Compound & Space group & Case & Theory & Atomic volume [Å³ per atom] & lab value \\
\hline
CaBiO$_2$Cl & P2$_1$/m & - & DFT (r2SCAN) & 19.8 & - \\
Na$_2$LaCu$_2$Te$_4$ & C2/m & spin polarisation off & r²SCAN+rVV10 & 28.4 & - \\
Cu$_7$Ag$_2$ & I4/mmm & - & DFT (r2SCAN) & 12.8 & - \\
CuAg24Sn7 & Imm2 & - & DFT (r2SCAN) & 18.5 & - \\
SbPO$_2$F$_6$ & P$\bar{1}$ & - & r²SCAN+rVV10 & 13.6 & - \\
Zn$_2$BeTe$_3$ & Cc & - & r²SCAN+rVV10 & 26.1 & - \\
La$_2$P$_4$O$_{13}$ & C222$_1$ & - & DFT (r2SCAN) & 15.5 & - \\
InSnCl$_3$ & R$\bar{3}$ & - & rev-vdW-DF2 & 30.9 & - \\
Ag2HgSnTe2Se2 & C2, No. 5 & - & HSE06+D3 & 29.3 & - \\
TlY$_{17}$Ir$_6$O$_{36}$ & P1 & - & DFT (r2SCAN) & 13.8 & - \\
Mg$_2$Ge$_3$O$_8$ & C2/m & - & DFT (r2SCAN) & 10.4 & - \\
HfW$_2$N & P4/nmm & - & DFT (r2SCAN) & 13.9 & - \\
Cd15TaO8Te8 & P1 & - & DFT (r2SCAN) & 24.3 & - \\
Y6CoBi2 & P-62m & no spin & DFT (r2SCAN) & 27.9 & - \\
Y$_{15}$WAu$_{16}$ & Fm$\bar{3}$m & spin polarisation off & DFT (r2SCAN) & 22.6 & - \\
Ag$_2$VO$_2$(AsO$_4$) & P$\bar{1}$ & - & DFT (r2SCAN) & 13.1 & - \\
CsSn$_4$S$_8$ & R$\bar{3}$m & - & DFT (r2SCAN) & 32.5 & - \\
ThNiAl & P$\bar{6}$2m & - & DFT (r2SCAN) & 19.3 & - \\
zinc-blende ZnO & - & - & DFT (r2SCAN) & 11.8 & ZnO (P63mc): volume 11.80 Å³/atom (diffraction) \\
La3SbSe6 & Cmc21 & - & r²SCAN+rVV10 & 30.2 & - \\
RuTaO$_4$ & Cmmm & - & DFT (r2SCAN) & 11.3 & - \\
TiSnF$_6$ & Fm$\bar{3}$m & - & PBE0 & 19.5 & - \\
Co$_3$Al & Fm$\bar{3}$m & - & DFT (r2SCAN) & 11.3 & - \\
V5Ge & Cmmm & - & DFT (r2SCAN) & 13.3 & - \\